germanium selenide, isolated sheet; DFT-PBE; electron affinity: 4.19 eV
CdZnSeTe (space group P3m1); WC; formation energy: -0.42 eV/atom
Ga4SbAs3 (space group P-43m); DFT-PBE; formation energy: -0.28 eV/atom
CdZnSSe (space group Pmm2), biaxially strained by -0.8% in the (001) plane; GLLB-SC; mean electron effective mass: 0.14 m_e
SnSi2 (space group I-4m2), +1.6% biaxial strain in the (110) plane; PET-MAD-S 1.6 (machine-learned potential); lowest optical phonon at the zone centre (negative if imaginary): 72.48 cm⁻¹
NbSi3C4 (space group P-4m2); GFN1-xTB (tight binding); density of states within about 0.2 eV of the Fermi level: 0.571 states/eV per atom; shear modulus (Hill average): 81.26 GPa; Young's modulus (Hill average): 210.3 GPa; elastic constant C11: 312.4 GPa; elastic constant C12: 72.05 GPa; elastic constant C13: 124.0 GPa
ordered GaAs0.5Sb0.5 (space group P3m1); HSEsol; calculated band gap: 0.00 eV; vs measured: GaAs0.5Sb0.5 (alloy, F-43m): band gap = 0.81 eV
hafnium oxide (space group Pca2_1), biaxially strained by +0.75% in the (001) plane; hybrid DFT (HSE06); calculated smallest direct gap: 6.237 eV; vs measured: unstrained HfO2 (monoclinic, P21/c): smallest direct gap = 5.61 eV (powder, 300 K, diffuse reflectance)
KSrCO3F (space group P-6m2), uniaxial strain ε = +4.5% along [0001]; DFT (r2SCAN); energy relative to the unstrained cell: 8.826 meV/atom; uniaxial stress, positive in tension: 3.640 GPa
Rb5PCl2 (space group P4/mmm); PBE+D3(BJ); formation energy: -0.99 eV/atom
MgScLuO4 (space group I4mm); DFT-PBE; volume: 11.5 Å³/atom
Hg3SSeTe (space group P3m1), biaxially strained by -0.8% in the (0001) plane; PBE+D3(BJ); calculated band gap: 0.00 eV
Ni6GeSi2 (space group P31m), constrained to the Pd6GeSi2 lattice; DFT-PBE (remark: doubtful); density of states within about 0.2 eV of the Fermi level: 0.368 states/eV per atom
ordered Sc0.5In0.5N (space group P4/mmm), uniaxial strain ε = +3% along [001]; DFT-PBEsol; lowest optical phonon at the zone centre (negative if imaginary): 118.4 cm⁻¹
galena (lead sulfide) (space group Fm-3m); DFT (LDA); volume: 24.5 Å³/atom; vs measured: volume = 25.91 Å³/atom (150 K, diffraction)
Co7Sn4 (space group P-6m2); DFT-PBE; density of states within about 0.4 eV of the Fermi level: 1.318 states/eV per atom; spin polarisation near the Fermi level: -50.20 %; largest spin moment on one atom: 1.261 μB
ordered In0.5Al0.5P (space group P3m1); HSE06@PBE; calculated band gap: 2.17 eV; vs measured: In0.5Al0.5P (alloy, F-43m): smallest direct gap = 2.69 eV (film, 5 K)
NaLiFe2P2 (space group P4mm), biaxially strained by -0.5% in the (001) plane; DFT-PBEsol; strain normal to the (001) plane: 0.543 %
WMo4 (space group I4/m), +1% biaxial strain in the (100) plane; DFT-PBE; density of states within about 0.2 eV of the Fermi level: 0.571 states/eV per atom
cubic cesium antimonide (space group Fm-3m), biaxially strained by +2.4% in the (110) plane; PBE+D3(BJ); energy relative to the unstrained cell: 4.152 meV/atom; mean in-plane stress, positive in tension: 0.532 GPa
strontium metaniobate (space group P4/mmm); DFT-PBEsol; volume: 13.6 Å³/atom; vs measured: SrNb2O6 (P21/c): volume = 13.18 Å³/atom (diffraction)
Zn2MgWO6 (space group I4/m); DFT (r2SCAN); volume: 10.8 Å³/atom
ordered Ge0.5Sn0.5Se2, isolated sheet; revPBE; electron affinity: 5.31 eV
Ag5Ti2F13 (space group C2/m), +1.5% biaxial strain in the (001) plane; DFT-PBEsol; lattice constant a: 11.40 Å; lattice constant b: 5.819 Å; lattice constant c: 8.209 Å; density: 5.404 g/cm³; mean distance to the nearest neighbour: 2.061 Å; shortest distance from Ag to its first shell of neighbours: 2.348 Å
MnZn3 (space group P4/mmm), biaxially strained by +0.8% in the (001) plane; DFT (LDA); density of states within about 0.4 eV of the Fermi level: 0.465 states/eV per atom; largest spin moment on one atom: 2.625 μB; vs measured: unstrained MnZn3 (α): ordered moment = 2.5 μB (for Mn, neutron diffraction)
LiNi6O6F (space group I4/mmm); PBE+U; lattice constant a: 2.964 Å; lattice constant c: 29.53 Å
FeCo3Ni (space group Cm), biaxially strained by -2.25% in the (001) plane; DFT-PBEsol; density of states within about 0.2 eV of the Fermi level: 1.037 states/eV per atom; spin polarisation near the Fermi level: -58.87 %; largest spin moment on one atom: 2.437 μB; mean in-plane stress, positive in tension: -8.708 GPa
Ca2In3As3 (space group P4mm); DFT-PBEsol; bulk modulus: 44 GPa
GaB5N3Sb3 (space group C2); optB88-vdW; calculated smallest direct gap: 0.858 eV
ScTaNb2Mn2 (space group Imm2), -2% biaxial strain in the (001) plane; RPBE; density of states within about 0.2 eV of the Fermi level: 0.691 states/eV per atom
clinopyroxene magnesium metagermanate (space group C2/c), at 4.5 gigapascals; PBEsol+D3(BJ); volume: 10.5 Å³/atom; vs measured: MgGeO3 (C2/c) at ambient pressure: volume = 10.88 Å³/atom (293 K, diffraction)
bismuth chloride, isolated sheet; DFT-PBE; electron affinity: 4.49 eV